formula  experiment  theory  static dielectric constant
monoclinic lanthanum orthophosphate  static permittivity = 10.4 (polycrystal, microwave resonance)  BLYP  13.9
orthoferrite TbFeO3  static permittivity = 22.6 (orthorhombic perovskite, single crystal, along b, 300 K, infrared reflectivity fit)  HSE06  25.6
tetragonal strontium tungstate  static permittivity = 7.9 (ceramic, microwave frequency)  revPBE+D3  9.3
santarosaite (copper metaborate)  static permittivity = 5.3 (tetragonal, ceramic, 293 K, terahertz time domain spectroscopy)  r2SCAN+D4, with HSE06's ε∞  5.8